We ran DFT (r2SCAN) on Rh3PtGa2 (P2/m) (+2% biaxial strain in the (001) plane) and found that its cell volume per atom is 14.3 Å3/atom.

When Al3 Fe5 (Im-3m, No. 229) is calculated with EAM (force field), the cell volume per atom is 12.9 Å3/atom.

We ran SevenNet-0 (machine-learned potential) on Al2 Ca1 O6 Sn1 (R3, No. 146) and found that its cell volume per atom is 10.7 Å3/atom.

We ran sX-LDA on As1 Ga2 In2 P2 Sb1 (P2, No. 3) and found that its cell volume per atom is 25.0 Å3/atom.

We ran r2SCANh on ScCd3AlO6 (R3m) and found that its cell volume per atom is 13.2 Å3/atom.

When Cu4 Ga1 In3 O8 (P-3m1, No. 164) is calculated with PET-MAD-S 1.6 (machine-learned potential), the cell volume per atom is 13.0 Å3/atom.

When BiTeI (bismuth tellurium iodide) (C2/m, No. 12) is calculated with HSE06+D3(BJ), the cell volume per atom is 34.4 Å3/atom.

We ran HISS+SOC on Ge3 N8 Si3 (R-3m, No. 166) and found that its cell volume per atom is 8.8 Å3/atom.

We ran mBEEF on Hg3 Pt2 Sr1 (P6/mmm, No. 191) and found that its cell volume per atom is 22.4 Å3/atom.

We ran DFT (r2SCAN) on cubic distrontium silicide and found that its cell volume per atom is 37.0 Å3/atom. In experiments on Sr2Si (Pnma), the volume is 33.35 Å³/atom (diffraction).

We ran PET-OMAD-S (machine-learned potential) on Heusler ScCu2In (Fm-3m) and found that its cell volume per atom is 15.7 Å3/atom. When it is measured, the volume is 16.09 Å³/atom (diffraction).

When 3R-silver indium oxide is calculated with DFT-PBEsol, the cell volume per atom is 14.6 Å3/atom. In experiments on it, the volume is 14.63 Å³/atom (diffraction).

When Ag1 In1 Zr2 (Pmmm, No. 47) is calculated with DFT (LDA), the cell volume per atom is 19.6 Å3/atom.

When Al5PBi2Sb2 (R3m) is calculated with DFT (LDA), the cell volume per atom is 27.5 Å3/atom.

When Sr2AgGa (Fm-3m) is calculated with MACE-MPA-0 (machine-learned potential), the cell volume per atom is 31.1 Å3/atom.

We ran hybrid DFT (HSE06) on Ca1 Li2 Te4 Th1 (P2/m, No. 10) and found that its cell volume per atom is 30.1 Å3/atom.

We ran MACE-MPA-0 (machine-learned potential) on In5N2P2As (Imm2) and found that its cell volume per atom is 22.4 Å3/atom.

We ran DFT (r2SCAN) on O6 Pb1 Sn2 Sr1 (R3, No. 146) and found that its cell volume per atom is 15.1 Å3/atom.

When Sr2SiO4 (I4/mmm) is calculated with SevenNet-l3i5 (machine-learned potential), the cell volume per atom is 12.4 Å3/atom.

When Nb2 Ta1 W3 (Amm2, No. 38) is calculated with DFT (LDA), the cell volume per atom is 16.2 Å3/atom.

When Co4 Ni1 Pd3 Si4 (I-42m, No. 121) is calculated with DFT (r2SCAN) (remark: doubtful), the cell volume per atom is 13.3 Å3/atom.

We ran DFT (LDA) on Ag2 Zn1 Zr2 (I4/mmm, No. 139) and found that its cell volume per atom is 17.5 Å3/atom.

When Ag2 Ba1 Ge3 (P6/mmm, No. 191) is calculated with optB88-vdW, the cell volume per atom is 22.9 Å3/atom.

When O8 Pb3 Sn1 (Pm, No. 6) is calculated with DFT (r2SCAN), the cell volume per atom is 12.9 Å3/atom.